MACE-MPA-0 (machine-learned potential) predicts that Ti2CuAl3 in R-3m (+1.5% biaxial strain in the (11-20) plane) (remark: without LO-TO splitting) has a highest phonon wavenumber at q = 0 (without LO–TO splitting) of 445 cm⁻¹.
DFT (r2SCAN) gives HfZrTi2As2 in I4mm (remark: without LO-TO splitting) a highest phonon wavenumber at q = 0 (without LO–TO splitting) of 358 cm⁻¹.
HSEsol gives MoGe in Pm-3m (remark: without LO-TO splitting) a highest phonon wavenumber at q = 0 (without LO–TO splitting) of 205 cm⁻¹.
DFT-PBEsol predicts that CsRbTe in F-43m (remark: without LO-TO splitting) has a highest phonon wavenumber at q = 0 (without LO–TO splitting) of 78 cm⁻¹.
DFT (r2SCAN) predicts that ZnAl6SnN8 in P-42m (remark: without LO-TO splitting) has a highest phonon wavenumber at q = 0 (without LO–TO splitting) of 797 cm⁻¹.
MACE-MPA-0 (machine-learned potential) gives La2AgCuSi2 in P-6m2 (remark: without LO-TO splitting) a highest phonon wavenumber at q = 0 (without LO–TO splitting) of 262 cm⁻¹.
PET-OMAD-S (machine-learned potential) predicts that Ba3SSe2 in P-3m1 (remark: without LO-TO splitting) has a highest phonon wavenumber at q = 0 (without LO–TO splitting) of 201 cm⁻¹.
MACE-MPA-0 (machine-learned potential) predicts that Ru3Al2Sn in P-3m1 (remark: without LO-TO splitting) has a highest phonon wavenumber at q = 0 (without LO–TO splitting) of 272 cm⁻¹.
DFT (r2SCAN) gives monoclinic Ga2S3 in Cc (-1.2% biaxial strain in the (001) plane) (remark: without LO-TO splitting) a highest phonon wavenumber at q = 0 (without LO–TO splitting) of 408 cm⁻¹. When unstrained Ga2S3 (Cc) is measured, the highest zone-centre phonon is 407 cm⁻¹ (powder, Raman scattering).
PET-OMat-S (machine-learned potential) gives Al6PAs3Sb2 in P-4m2 (remark: without LO-TO splitting) a highest phonon wavenumber at q = 0 (without LO–TO splitting) of 394 cm⁻¹.
PET-OMat-S (machine-learned potential) gives PbSi4C in Imm2 (remark: without LO-TO splitting) a highest phonon wavenumber at q = 0 (without LO–TO splitting) of 579 cm⁻¹.
DFT-PBEsol predicts that A15 trivanadium silicide in Pm-3n (remark: without LO-TO splitting) has a highest phonon wavenumber at q = 0 (without LO–TO splitting) of 353 cm⁻¹.
PET-OMAD-S (machine-learned potential) predicts that WPt2 in Immm (-0.75% uniaxial strain along [100]) (remark: without LO-TO splitting) has a highest phonon wavenumber at q = 0 (without LO–TO splitting) of 188 cm⁻¹.
DFT (LDA) predicts that LiNbOsSn in F-43m (remark: without LO-TO splitting) has a highest phonon wavenumber at q = 0 (without LO–TO splitting) of 410 cm⁻¹.
MACE-MPA-0 (machine-learned potential) predicts that Ba3Zn2P4 in C2/m (remark: without LO-TO splitting) has a highest phonon wavenumber at q = 0 (without LO–TO splitting) of 388 cm⁻¹.
PET-OMat-S (machine-learned potential) predicts that Pt3Au6ZnHg2 in Cmm2 (+2% biaxial strain in the (100) plane) (remark: without LO-TO splitting) has a highest phonon wavenumber at q = 0 (without LO–TO splitting) of 163 cm⁻¹.